First-principles data

germanium carbide in P6_3mc, hexagonal, in the unit cell of SiC
functional: GW (G₀W₀@PBEsol)
computed band gap: 3.06 eV

LuAlTa2O8 in P2, monoclinic
functional: mBJ
computed band gap: 4.91 eV

BaSc2HfO6 in P4/mmm, tetragonal
functional: HSE06
computed band gap: 2.87 eV

W2Ti2Se7Te in P3m1, trigonal
functional: r2SCAN+rVV10
computed band gap: 0.00 eV

TaSiC2 in Pm, monoclinic, -0.75% uniaxial strain parallel to [001]
functional: r²SCAN
computed band gap: 0.00 eV

SrCu2Sb2 in P4/nmm, tetragonal, biaxial ε_∥ = -0.5%, (001) plane
functional: rev-vdW-DF2
computed band gap: 0.00 eV
measured: unstrained SrCu2Sb2 (P4/nmm): band gap = 0 eV (a metal, no gap)

ordered Mg0.5Cd0.5S in R-3m, rhombohedral, -1.6% uniaxial strain parallel to [11-20]
functional: GLLB-SC
computed band gap: 2.72 eV

Mg4Hf2SnSiN8 in P1, triclinic
functional: HSE06@PBE
computed band gap: 3.50 eV

SnGeBi4S8, two-dimensional crystal
functional: HSE06
computed band gap: 1.07 eV

Sr2Zr2Se3Te3 in Amm2, orthorhombic
functional: LDA (VWN)
computed band gap: 0.00 eV

ordered W0.5Mo0.5Te2 in P-6m2, hexagonal
functional: GW (G₀W₀@PBE)
computed band gap: 1.05 eV

Ti2CN in R-3m, rhombohedral, biaxial ε_∥ = +3%, (0001) plane
functional: PBE
computed band gap: 0.00 eV